Computed values

Q: What does PBE+D3 give for gallium monophosphide?
A: The average volume per atom is 20.9 Å³ per atom.
In experiments on it, the volume is 20.24 Å³/atom (diffraction).

Task: estimate the DFT (PBEsol) result for indium(II) sulfide in I4/mcm.
Answer: average volume per atom 24.0 Å³ per atom
As measured, InS (Pnnm) has a volume of 23.29 Å³/atom (diffraction).

Task: estimate the PBE+D3(BJ) result for 1T-TiSe2 in P-3m1 (at 1 GPa).
Answer: average volume per atom 20.1 Å³ per atom
When TiSe2 (P-3m1) at ambient pressure is measured, the volume is 21.60 Å³/atom (diffraction).

Q: What does SevenNet-0 (machine-learned potential) give for VZn3 in Pm-3m?
A: The longitudinal sound speed in the polycrystalline material is 4.843 km/s, the v_t (polycrystal) is 2.301 km/s and the θ_D from elastic constants is 319.2 K.

Task: estimate the DFT (PBE) result for CoNiGeSi in P2_1 (under uniaxial strain of +3.6% in the [010] direction).
Answer: maximum first-shell bond length around cobalt 2.908 Å and average strain perpendicular to the loading direction -1.125 %

Task: estimate the r2SCAN meta-GGA result for TaSi4CGe4 in R3m.
Answer: average volume per atom 19.5 Å³ per atom

Task: estimate the DFT (PBEsol) result for ordered Cd0.5Zn0.5S in Pm (biaxial ε_∥ = +0.75%, (001) plane).
Answer: lattice parameter along the a axis 6.911 Å, unit-cell edge length b 3.969 Å, c-axis lattice parameter 13.10 Å, density 4.541 g cm⁻³, average distance from each atom to its closest neighbor 2.385 Å and shortest Cd–neighbor distance in the first coordination shell 2.475 Å

Task: estimate the SevenNet-0 (machine-learned potential) result for Sr3HfZr2O9 in P4/mmm.
Answer: frequency of the lowest Γ-point optical mode (negative values denote imaginary frequencies) -68.41 cm⁻¹

Q: What does DFT (PBE) give for In2Ga2SeTe3 in Fmm2 (+4.5% uniaxial strain along [010]) (remark: doubtful)?
A: The c-axis lattice parameter is 11.94 Å.

Task: estimate the SevenNet-l3i5 (machine-learned potential) result for Zr6NiTe2 in P-62m (biaxial ε_∥ = -1.6%, (10-10) plane).
Answer: total energy per atom referenced to zero strain 4.324 meV atom⁻¹ and ⟨σ_∥⟩ (tension positive) -2.062 GPa

Q: What does r2SCAN meta-GGA give for CuRh2Se4 in Fd-3m (pressure: 10 GPa)?
A: The lattice parameter along the a axis is 10.03 Å, the density is 7.697 g cm⁻³, the average distance from each atom to its closest neighbor is 2.337 Å, the shortest Rh–neighbor distance in the first coordination shell is 2.439 Å, the maximum first-shell bond length around rhodium is 2.439 Å and the relative volume variation is -7.771 %.
Measurements on CuRh2Se4 (cubic spinel, Fd-3m) at ambient pressure find a = 10.264 Å (300 K, powder XRD).

Task: estimate the r2SCAN meta-GGA result for ordered W0.375Mo0.625 in P2/m.
Answer: average volume per atom 15.8 Å³ per atom

Task: estimate the WC result for FeAs in Fm-3m (remark: not the ground state; doubtful: it includes the strain energy of another functional's geometry).
Answer: relative energy vs. the P63/mmc polymorph 373.5 meV atom⁻¹

Task: estimate the DFT-LDA result for Cr2ZrTiN4 in Pmm2 (remark: doubtful: it includes the strain energy of another functional's geometry).
Answer: heat of formation -1.38 eV per atom

Q: What does DFT (PBEsol) give for Y2GaAlN4 in Cm?
A: The electron effective mass is 0.20 m_0.

Task: estimate the PBE0@PBE result for HfSiO4 in Cmmm.
Answer: calculated E_gap 4.44 eV
As measured, HfSiO4 (amorphous) has a band gap of 6.0 eV.